[r²SCAN] Bi2GeO5 in Cmc21, -1.2% uniaxial strain along [010]: volume = 14.6 Å³/atom; vs experiment: unstrained Bi2GeO5 (Cmc21): volume = 14.46 Å³/atom (diffraction)
[rVV10] C₈H₂₀Cu₂I₂N₄S₄ in P1̄, triclinic, under 2 GPa: volume = 11.0 Å³/atom; vs experiment: C8H20Cu2I2N4S4 (P-1) at ambient pressure: volume = 12.75 Å³/atom (296 K, diffraction)